Calculated properties

According to HSE06@PBE, the (100) surface of Ga5P2As3 (Imm2) (3.9 Å film) has a theoretical lowest direct bandgap of 2.400 eV. Measurements on bulk GaAs0.6P0.4 (alloy, F-43m) find a band gap of 1.91 eV (300 K).
At the HSE06@PBE level, a sheet of ordered Mg0.5Zn0.5Cl2 (No. 12) (layer number N = 1) shows a theoretical lowest direct bandgap of 6.143 eV.